formula, space group, system, observed, functional, remark, result
IrGe, P63/mmc, -, -, MS1, -, density of states N(E) averaged over approximately E_F ± 0.2 eV 0.347 states/eV per atom; average Fermi velocity 8.669 10⁵ m/s
TiMo3, P4/mmm, -, -, r2SCAN, -, density of states N(E) averaged over approximately E_F ± 0.2 eV 0.705 states/eV per atom; average Fermi velocity 5.765 10⁵ m/s; polycrystalline shear modulus in the Voigt-Reuss-Hill approximation 90.35 GPa; E_VRH 238.9 GPa; elastic stiffness c11 392.5 GPa; elastic stiffness c12 152.7 GPa
D019 Fe₃Sn, P6₃/mmc, +1.8% [112̄0]/[0001] shear strain, "unstrained Fe3Sn (P63/mmc): ordered moment 2.27 μB (single crystal, for Fe, 2 K, SQUID saturation magnetisation per Fe)", HISS, -, density of states N(E) averaged over approximately E_F ± 0.2 eV 0.296 states/eV per atom; electron spin polarization in an energy window around E_F -24.11 %; maximum local spin moment 3.112 μ_B; elastic strain energy -49.18 meV/atom; shear stress 1.234 GPa
IrAg₅, Cmmm, -, -, N12, -, density of states N(E) averaged over approximately E_F ± 0.2 eV 0.474 states/eV per atom
TaNi2Si2, I4/mmm, -, -, BLYP, -, density of states N(E) averaged over approximately E_F ± 0.2 eV 0.501 states/eV per atom
TiAgCuSn, F4̄3m, at the lattice parameters of TiRhCuSn, -, r2SCAN, doubtful, density of states N(E) averaged over approximately E_F ± 0.2 eV 0.663 states/eV per atom; average Fermi velocity 3.028 10⁵ m/s; maximum local spin moment 0.183 μ_B
Nb₄Se₃S, P6̄m2, at 10 GPa, -, revTPSS, "doubtful: the average over energy may be far from the value at the Fermi level itself, and can even change the other way", density of states N(E) averaged over approximately E_F ± 0.2 eV 0.501 states/eV per atom
Sc₂AgC, R3̄m, -, -, PBEsol, -, density of states N(E) averaged over approximately E_F ± 0.2 eV 0.918 states/eV per atom; average Fermi velocity 2.770 10⁵ m/s; polycrystalline shear modulus in the Voigt-Reuss-Hill approximation 40.76 GPa; E_VRH 106.8 GPa; elastic stiffness c11 168.3 GPa; elastic stiffness c12 50.01 GPa
Cu₂PtNiAl₂, P4mm, -, -, HSE06, -, density of states N(E) averaged over approximately E_F ± 0.2 eV 0.310 states/eV per atom
MgSc2ZrO, P4/mmm, -, -, WC, -, density of states N(E) averaged over approximately E_F ± 0.2 eV 0.623 states/eV per atom
Y₃AuZn₂, P4/mmm, -, -, HSE06, -, density of states N(E) averaged over approximately E_F ± 0.2 eV 0.597 states/eV per atom; polycrystalline shear modulus in the Voigt-Reuss-Hill approximation 37.51 GPa; E_VRH 95.33 GPa; elastic stiffness c11 104.3 GPa; elastic stiffness c12 56.89 GPa; elastic stiffness c13 49.32 GPa
WB₂, Pmmn, -, -, PBEsol, -, density of states N(E) averaged over approximately E_F ± 0.2 eV 0.156 states/eV per atom; ħω_p (directional average) 4.383 eV; direction-averaged resistivity scaling figure of merit (ρ_0λ) 18.75 10⁻¹⁶ Ω m²
MgY₂Rh₂, Immm, at 3 GPa, -, HSE06, -, density of states N(E) averaged over approximately E_F ± 0.2 eV 0.408 states/eV per atom
D019 Fe3Ga, P63/mmc, -, Fe3Ga (Fm-3m): ordered moment 2.5 μB (for Fe), WC, -, density of states N(E) averaged over approximately E_F ± 0.2 eV 0.808 states/eV per atom; electron spin polarization in an energy window around E_F 19.63 %; maximum local spin moment 2.119 μ_B
Ba₂Cu₃S₅, Cmmm, +1% equibiaxial strain in (001), -, HSE06, -, density of states N(E) averaged over approximately E_F ± 0.2 eV 0.229 states/eV per atom; elastic strain energy 2.133 meV/atom; mean in-plane stress σ_∥ (positive = tensile) 1.387 GPa
BaCaIr₂N₂, P4̄m2, -, -, LDA, -, density of states N(E) averaged over approximately E_F ± 0.2 eV 0.326 states/eV per atom